First-principles data

According to HSE06, NaCaAs in F-43m has a volume of 28 Å³/atom.
According to r2SCAN, ZrRu2B in Fm-3m has a volume of 14 Å³/atom.
At the r2SCAN level, CaZnS2 (calcium zinc sulfide) in P63mc shows a volume of 22 Å³/atom.
According to r2SCAN+U, Na2MgGaF6 (sodium magnesium gallium fluoride) in R-3 has a volume of 12 Å³/atom.
At the r2SCAN+rVV10 level, TlAuTe (thallium gold telluride) in Pmma shows a volume of 30 Å³/atom.
According to r2SCAN, RbNa5Se3 in P-3m1 has a volume of 29 Å³/atom.
Measurements on FeInO3 (P63/mmc) find a volume of 11.67 Å³/atom (296 K, diffraction). According to r2SCAN+U+rVV10, FeInO3 (iron indium oxide) in R3m has a volume of 12 Å³/atom.
At the PBE level, YCu2O4 (yttrium copper oxide) in I41/a shows a volume of 11 Å³/atom.
At the r2SCAN level, ordered Na0.75Li0.25 in R-3m shows a volume of 34 Å³/atom.
According to r2SCAN0, KTaF6 (potassium hexafluorotantalate(V)) in Fm-3m has a volume of 23 Å³/atom.
At the r2SCAN level, Eu2CH2 in P-3m1 shows a volume of 16 Å³/atom.
At the PBE level, Sc3SnB4 in R-3m (no spin) shows a volume of 13 Å³/atom.